Task: estimate the DFT-PBEsol result for GaTaO4 [C2/m] (remark: doubtful).
Answer: orientationally averaged effective hole mass (harmonic average) 2.695 mₑ

Task: estimate the r²SCANh result for YAgSSe [Cmm2] (+2.25% uniaxial strain along [010], other dimensions held).
Answer: calculated bandgap energy 1.9 eV

Task: estimate the MN15-L result for Mg2Co3Ga [R-3m].
Answer: density of electronic states g(E) within roughly 0.2 eV on either side of the Fermi level 0.418 states/eV per atom, spin polarisation near the Fermi level -38.14 % and maximum atom-resolved spin moment 1.834 μ_B

Task: estimate the DFT-HSE06 result for Fe3Sn2Pb [P-6m2].
Answer: magnetic moment per atom 1.4 μB/atom

Task: estimate the PET-MAD-S 1.6 (machine-learned potential) result for Au5In [P-6m2].
Answer: volume per atom 19 Å³/atom

Q: What does DFT-PBEsol give for KSePS [Cc] (on the lattice of KSeAsS)?
A: The calculated bandgap energy is 1.5 eV.

Q: What does MACE-MPA-0 (machine-learned potential) give for PtCu2Al [I-4m2]?
A: The c44 is 79.03 GPa, the ν_VRH is 0.352, the longitudinal wave speed cL in a polycrystal is 4.574 km s⁻¹, the shear sound speed (polycrystalline) is 2.185 km s⁻¹ and the θD from the mean sound velocity is 308.7 K.

Task: estimate the vdW-DF3-opt2 result for KO [P63/mmc].
Answer: volume per atom 17 Å³/atom
In experiments on KO (Cmce), the volume is 19.10 Å³/atom (diffraction).

Q: What does PET-OMat-S (machine-learned potential) give for Rh2Sn3Si [Fmm2]?
A: The volume per atom is 19 Å³/atom.

Task: estimate the DFT-r2SCAN result for V3C2N [Immm] (+1.5% biaxial strain in the (001) plane, other dimensions held) (remark: without LO-TO splitting).
Answer: top zone-centre optical mode 673 cm^-1

Task: estimate the MACE-MPA-0 (machine-learned potential) result for Mg2Cd3S4Se [R3m].
Answer: E_form -0.9 eV/atom

Q: What does DFT-r2SCAN give for PbSnSSe [R3m]?
A: The volume per atom is 27 Å³/atom.

Q: What does DFT-PBEsol give for SrZn2P2 [P-3m1]?
A: The lattice constant a is 4.048 Å, the lattice constant c is 7.020 Å, the volumetric mass density is 4.672 g/cm^3, the nearest-neighbor distance averaged over all atoms is 2.551 Å, the shortest Zn nearest-neighbour distance is 2.432 Å and the distance from Zn to its farthest first-shell neighbor is 2.497 Å.
Experimentally, it has a = 4.1 Å (powder, Guinier X-ray diffraction).

Q: What does HSE12 give for SrPd2Au4 [I4/mmm]?
A: The calculated bandgap energy is 0.0 eV.

Q: What does TASK give for Rb3NbO4 [I4/mmm] (remark: doubtful)?
A: The orientationally averaged effective hole mass (harmonic average) is 0.614 mₑ.

Task: estimate the r²SCAN+SOC result for SrPd2SiSb [I4mm].
Answer: density of electronic states g(E) within roughly 0.2 eV on either side of the Fermi level 0.464 states/eV per atom

Task: estimate the DFT-HSE06 result for La6Cd3In [Pmm2] (remark: doubtful).
Answer: density of electronic states g(E) within roughly 0.2 eV on either side of the Fermi level 0.869 states/eV per atom

Task: estimate the MACE-MPA-0 (machine-learned potential) result for Ir2Si [Fm-3m].
Answer: compression modulus 227 GPa

Q: What does DFT (LDA) give for ilmenite NiTiO3 [R-3] (+4.5% uniaxial strain along [1-100], other dimensions held) (remark: not the ground state)?
A: The maximum atom-resolved spin moment is 1.507 μ_B.
When unstrained NiTiO3 (trigonal, R-3) is measured, the ordered moment is 2.2 μB (for Ni, 4.2 K).

Q: What does rVV10 give for WHfMo2S8 [P-6m2]?
A: The density of electronic states g(E) within roughly 0.4 eV on either side of the Fermi level is 0.121 states/eV per atom.

Q: What does HSE03 give for Hf2TiSe3S3 [P1] (remark: doubtful: it includes the strain energy of another functional's geometry)?
A: The mixing energy relative to Hf2TiSe6 and Hf2TiS6 in the R-3 structure is 0.065 meV/atom.

Q: What does PET-OMat-S+D3(BJ) (machine-learned potential) give for MgScNS [P4/mmm]?
A: The lowest zone-center optical phonon frequency (negative if imaginary) is -196.9 cm^-1.

Q: What does SOGGA give for AgRhS2 [R3m]?
A: The me* is 0.24 mₑ.

Task: estimate the DFT-r2SCAN result for ZnHgS2 [Pmn21].
Answer: calculated bandgap energy 0.9 eV

Q: What does DFT-r2SCAN give for Ti5VAl2C4 [P-3m1]?
A: The phonon-limited in-plane resistivity ρab at 300 K is 16.76 μΩ cm, the ρc (phonon-limited, 300 K) is 51.84 μΩ cm, the electron-phonon mass enhancement parameter λ is 0.198 and the average distance an electron travels between collisions at 300 K is 10.66 nm.

Task: estimate the revTPSS result for Ag2CdTiTe4 [I-42m].
Answer: orientationally averaged effective hole mass (harmonic average) 0.692 mₑ

Q: What does DFT (LDA) give for delafossite CuInO2 [R-3m]?
A: The volume per atom is 13 Å³/atom.
In experiments on it, the volume is 13.60 Å³/atom (diffraction).

Q: What does DFT-HSE06 give for Nb6CN2 [P-31m]?
A: The E_form is -0.9 eV/atom.

Task: estimate the DFT (LDA) result for Ba2SrY [Cmmm].
Answer: volume per atom 44 Å³/atom

Task: estimate the SG4 result for MgZnRh2N2 [P4/mmm].
Answer: volume per atom 12 Å³/atom

Q: What does DFT-PBEsol give for YWN3 [P21/m]?
A: The volume per atom is 15 Å³/atom.

Q: What does HSE03+SOC give for Zr4P2Se3S [Pm]?
A: The density of electronic states g(E) within roughly 0.4 eV on either side of the Fermi level is 0.278 states/eV per atom.